compound & symmetry & system & method & remark & result & experiment \\
\hline
cubic La2O3 & Ia-3 & Eu substituting for La (site 1 of 2), 1 in 16 & HSE06 & doubtful: it includes the strain energy of another functional's geometry & substitution energy E_sub 1.34 eV & - \\
Cd1 Se1 Te1 Zn1 & I2_12_12_1 & neutral tellurium self-interstitial (Te_i), supercell of 32 atoms & HSE06 & - & computed width of the largest electronic gap close to E_F 1.001 eV; computed energy gap between occupied and unoccupied states 1.001 eV & - \\
Bi6 Ca1 Sr1 & P4/mmm & neutral antisite bismuth on the calcium sublattice (BiCa), supercell of 32 atoms & HSE06 & doubtful & N(E) within ~0.4 eV of E_F 0.514 states/eV per atom & - \\
Ca5Bi3O12 & P-62m & neutral Ca vacancy (7-fold site), 40-atom cell, from the pure elements & PBEsol & - & ΔE_f 6.19 eV & - \\
Ca1 Cu1 Ga1 La1(110) surface & F-43m & 7.7-Å-thick slab & HSE06 & doubtful: it includes the strain energy of another functional's geometry & specific surface energy 0.82 J/m2 & - \\
Zr3Ti2Ag & P4/mmm & (110) surface, 6.5 Å film & EAM (force field) & - & specific surface energy 1.46 J/m2 & - \\
α-tin & - & - & PBEsol & - & N(E) within ~0.4 eV of E_F 0.097 states/eV per atom & - \\
Ca4 In1 Zn3 & I4/mmm & - & PET-OMat-S (machine-learned potential) & - & C44 27.59 GPa; Poisson's ratio from the Hill-averaged bulk and shear moduli 0.214; longitudinal sound velocity v_l (polycrystalline) 4.040 km/s; speed of sound (shear waves, polycrystal) 2.437 km/s; Debye temperature from elastic wave velocities 270.5 K & - \\
F1 Se2 Sr1 Y1 & P4/nmm & - & HSE03 & - & computed min. direct gap 0.628 eV & - \\
VIr3 & Pm-3m & (311) surface, 6.9 Å film & HSE12s & - & electron work function 4.74 eV & - \\
S4 Sn1 W1 & C2/m & two-dimensional (2D) nanosheet, 2 layers thick & SCAN+rVV10 & - & electron work function 6.09 eV & - \\
Cr1 F6 In1 Sc1 & C2 & - & r²SCAN & - & maximum local spin moment 3.296 Bohr magnetons & - \\
Ba1 Br2 Hg1 O2 Pb1(010) surface & Cm & 10.3-Å-thick slab & PBEsol & - & specific surface energy 0.35 J/m2 & - \\
Al1 As4 B1 Ga2 & Cm & neutral antisite aluminum on the boron sublattice (AlB), 48-atom supercell, elemental reference states & LDA & doubtful: it includes the strain energy of another functional's geometry & ΔE_f -2.03 eV & - \\
Mo2 Ti2 V1(0001) surface & R-3m & 18.0-Å-thick slab & r²SCAN & - & N(E) within ~0.2 eV of E_F 1.181 states/eV per atom & - \\
Ag1 Mn1 O2 & C2/m & - & LDA & not the ground state & computed bandgap energy 0.00 eV & band gap = 1.43 eV (powder, indirect optical transition) \\
Bi2 Te1 & P-3m1 & manganese replacing bismuth (MnBi) (site 2 of 3), 1 out of 24 & r2SCAN+D3(BJ) & doubtful: the moment doesn't fit the electron count, so bands are partly filled on this k-mesh & net spin magnetisation per cell 4.447 Bohr magnetons; maximum local spin moment 4.552 Bohr magnetons & - \\
Cs1 Rb1 Sb1 Tl1(100) surface & Imm2 & 9.2-Å-thick slab & HISS & - & E_vac − E_VBM 2.44 eV & - \\
Mn4GaAl5 & C2/m & (100) surface, 11.8 Å film & HSE06 & - & N(E) within ~0.2 eV of E_F 0.381 states/eV per atom; spin polarization near the Fermi level -34.74 %; maximum local spin moment 4.300 Bohr magnetons & - \\
Ge1 P4 Ru1 Sn3 & P1 & - & MS-PBEl & doubtful & average electron effective mass 0.24 m₀ & - \\
MoCo5PtAl & Amm2 & neutral Co vacancy (site 3 of 3), 32-atom cell, from the pure elements & PBEsol & - & ΔE_f 1.65 eV & - \\
TaMo3Se7Te & P3m1 & neutral Te-on-Mo antisite (site 2 of 3), 36-atom cell & r2SCAN+rVV10 & - & average outward displacement of the defect's nearest neighbors 0.219 Å; displacement d_max of the most displaced host atom 0.278 Å & - \\
VRhNiZn & P4mm & (110) surface, 5.7 Å film & PET-OMat-S (machine-learned potential) & - & specific surface energy 2.00 J/m2 & - \\
Zn3Ta2O8 & C2/c & S substituting for O (site 4 of 4), 1 in 16 & HSE06 & - & substitution energy E_sub 2.80 eV & - \\
Co2 Ge1 La1 N1 & Cmcm & - & r²SCAN & - & longitudinal sound velocity v_l (polycrystalline) 5.432 km/s; speed of sound (shear waves, polycrystal) 2.985 km/s; Debye temperature from elastic wave velocities 405.5 K & - \\
B2 V3 & P4/mbm & - & r²SCAN & - & formation energy from the elements -0.79 eV atom⁻¹ & formation enthalpy = -303.76 kJ/mol (298 K) \\
Co25 Pb2 & R-3m & two widely spaced dopants & HSE06 & doubtful: the cells may be in different spin or electronic states, so their differences needn't come from the stated change & N(E) within ~0.4 eV of E_F 0.343 states/eV per atom; spin polarization near the Fermi level -24.18 %; net spin magnetisation per cell 45.35 Bohr magnetons; maximum local spin moment 2.082 Bohr magnetons & - \\
Mn5 Nb4 Zr1(101) surface & P4/mmm & 9.0-Å-thick slab & r²SCAN & doubtful: it includes the strain energy of another functional's geometry & specific surface energy 2.22 J/m2 & - \\
Au1 Ge2 Zr2 & P4/mbm & - & LDA & without LO-TO splitting & maximum zone-center phonon frequency (no LO-TO splitting) 281 cm^-1 & - \\
Au1 Ba1 F6 Fe1 & C2 & - & B3LYP & - & computed bandgap energy 2.82 eV & - \\
Pb7 S3 Se4(110) surface & C2/m & 8.3-Å-thick slab & r²SCAN & - & E_vac − E_CBM 3.62 eV & - \\
B6 Nb7 S1 & P-1 & two widely spaced dopants & rVV10 & - & N(E) within ~0.4 eV of E_F 0.383 states/eV per atom & - \\